{"formula": "monoclinic HfNb2Si4Ti", "sg": "Pm, monoclinic", "xc": "DFT (LDA)", "remark": "doubtful: it includes the strain energy of another functional's geometry", "E_form [eV per atom]": -0.74}
{"formula": "Sc2In", "sg": "P63/mmc", "xc": "MACE-MPA-0 (machine-learned potential)", "volume [A^3/atom]": 23.3}
{"formula": "tetragonal HfO2", "case": "biaxial ε∥ = -2%, (110) plane", "xc": "revPBE", "computed minimum direct band gap [eV]": 4.769, "experiment": "unstrained HfO2 (phase not stated): smallest direct gap 5.9 eV"}
{"formula": "tetragonal Ba2O6TiZr", "sg": "P4/mmm, tetragonal", "xc": "DFT-PBE", "CBM effective mass [m₀]": 0.63}
{"formula": "SrMg2", "sg": "P63/mmc", "xc": "MACE-MPA-0 (machine-learned potential)", "volume [A^3/atom]": 31.5, "experiment": "volume 31.40 Å³/atom (diffraction)"}
{"formula": "Ni2PCl", "sg": "P3m1", "xc": "revTPSS", "net magnetic moment μ [μB per atom]": 0.17}
{"formula": "Sn2GeSi3N8", "sg": "Pm", "case": "-2% biaxial strain in the (010) plane", "xc": "DFT-PBE", "computed minimum direct band gap [eV]": 2.061}
{"formula": "monoclinic GeSn", "sg": "P2, monoclinic", "xc": "DFT-PBE", "electronic density of states near the Fermi level (within about 0.2 eV) [states/eV per atom]": 0.449}